Formula  Space group  System  Theory  Remark  Result  expt.
Ba3 O9 Sn1 Ti2  Cmm2  neutral Vac$_{\mathrm{O}}$ center (next to 1 Sn and 1 Ti), simulation box of 30 atoms  PBEsol  -  computed largest spacing between adjacent energy levels near the Fermi level 1.704 eV; computed occupied-unoccupied gap 1.704 eV  -
wurtzite AlP  P63mc  (10-10) surface, 6.7 Å film  PBEsol  -  surface energy 0.85 J/m2  -
P2 Ta1  C2/m  (100) surface, 15.4 Å thick  PBEsol  -  average nearest-neighbor distance 2.419 Å; z$_{max}$ − z$_{min}$ of the slab's atomic positions 13.79 Å; minimum distance between any two atoms 2.203 Å  -
rocksalt VO  -  -  PBEsol  -  a 4.191 Å  a = 4.09 Å (NaCl type, at 1:1 composition, vacancies on both sublattices)
spinel ZnRh$_2$O$_4$  -  neutral Rh$_{\mathrm{Zn}}$ center, 56-atom simulation cell, with respect to the elemental phases  PBE  -  formation energy E$_f$ 3.27 eV  -
Au2 Sn1 Te3  Imm2  (100) surface, 4.6 Å thick  PBEsol  -  surface energy 0.23 J/m2  -
Al1 N2 Sc1  R$\bar{3}$m  +2% biaxial epitaxial strain on (0001), i.e. {111} referred to the cubic parent cell  HSE06  -  computed largest spacing between adjacent energy levels near the Fermi level 1.538 eV; computed occupied-unoccupied gap 1.538 eV  -
VN  P63/mmc  O substituting for N, 12.5% O  r2SCAN  -  near-Fermi-level density of states (DOS, window half-width ≈ 0.4 eV) 0.280 states/eV per atom  -
Ti4VN5  Immm  -  PBEsol  -  volume 9.1 Å3/atom  -
O4 Ti1 V1  Pmn2$_1$  (100) surface, 7.3 Å thick  MACE-MPA-0 (machine-learned potential)  -  surface energy 1.23 J/m2  -
Cd2 S1 Se1  P$\bar{4}$m2  neutral Vac$_{\mathrm{Se}}$ center, 32-atom simulation cell, with respect to the elemental phases  PET-MAD-S 1.6 (machine-learned potential)  -  formation energy E$_f$ 3.05 eV  -
PdNiGeSi  Pmc21  -  PBE  -  near-Fermi-level density of states (DOS, window half-width ≈ 0.2 eV) 0.247 states/eV per atom  -
anti-CdI2-type Ti$_2$O  -  (10$\bar{1}$0) surface, 10.3 Å thick  LDA  -  work function 3.42 eV  -
delta-GaSe  P6$_3$mc  ultrathin sheet, 2L  rev-vdW-DF2  -  energy of cleavage 0.25 J/m2  -
MgZn2Te3  Imm2  (100) surface, 4.4 Å film  LDA  -  IP 5.76 eV  -
Ag1 Ba2 Cu2 Na1 O4  P$\bar{1}$  -  r2SCAN  -  bulk modulus B 46 GPa  -
WC-type WN  -  (11$\bar{2}$0) surface, 10.0 Å thick  PBE  -  average nearest-neighbor distance 2.154 Å; z$_{max}$ − z$_{min}$ of the slab's atomic positions 8.474 Å; minimum distance between any two atoms 2.109 Å  -
In2 N5 Sc2 Y1  R$\bar{3}$m  Al$_{\mathrm{In}}$ center, 1 in every 6 substituted  PBEsol  -  computed largest spacing between adjacent energy levels near the Fermi level 1.188 eV; computed occupied-unoccupied gap 1.188 eV  -
Mo4 Se3 Te5  Cm  As$_{\mathrm{Te}}$ center (site 3 of 5), doped with 20% arsenic  rVV10  -  average nearest-neighbor distance at the 3-coordinate dopant site 2.547 Å; change in average atomic volume -4.392 %  -
YNb6Sn6  P6/mmm  -  r2SCAN  -  volume 21.3 Å3/atom  volume 20.92 Å³/atom (293 K, diffraction)
Al1 Au1 La1 Mg1  F$\bar{4}$3m  (110) surface, 10.2 Å thick  PBE  -  computed band gap 0.00 eV  -
Ga1 O4 P1  I$\bar{4}$  (100) surface, 9.9 Å thick  PBEsol  -  CBM depth below vacuum 5.27 eV  -
Nb2 O5  Pmmn  -  r2SCAN+D3(BJ)  -  ΔE$_f$ -2.87 eV/atom  Nb2 O5 (high-temperature form, P2/m): formation enthalpy -454 kcal/mol (298 K)
Cr1 O6 W1  P4cc  -  LDA  -  volume 11.8 Å3/atom  -
Al3 As4 In1  Amm2  neutral Vac$_{\mathrm{In}}$ center, 32-atom simulation cell, with respect to the elemental phases  LDA  doubtful: it includes the strain energy of another functional's geometry  formation energy E$_f$ 3.80 eV  -
ZnSiPAs  R3m  (11-20) surface, 5.7 Å film  WC  -  near-Fermi-level density of states (DOS, window half-width ≈ 0.2 eV) 0.324 states/eV per atom  -
LaNiSi  I41md  neutral La vacancy, 30-atom cell  LDA  -  average outward breathing displacement of the defect's nearest neighbours 0.005 Å; maximum host-atom displacement 0.067 Å  -
Hf1 O8 Ru2 Ta1  C2/m  -  PBEsol  doubtful  volume 11.3 Å3/atom  -
Br2 Na4 O1  I4/mmm  (001) surface, 21.8 Å thick  HSE06@PBE  -  computed direct gap E$_g$,dir 3.765 eV  -
TaNbO5  P21/m  P substituting for O (next to 1 Nb and 1 Ta), 1 in 20  r2SCAN  doubtful: it includes the strain energy of another functional's geometry  energy of substitution 6.49 eV  -
Ba1 Ge1 Li2 S4  I$\bar{4}$2m  (100) surface, 10.0 Å thick  PBE  -  surface energy 0.41 J/m2  -
As1 In3 P2  P3m1  neutral Vac$_{\mathrm{In}}$ center (site 6 of 6), 36-atom simulation cell, with respect to the elemental phases  r2SCAN+D3(BJ)  doubtful: it includes the strain energy of another functional's geometry  formation energy E$_f$ 4.32 eV  -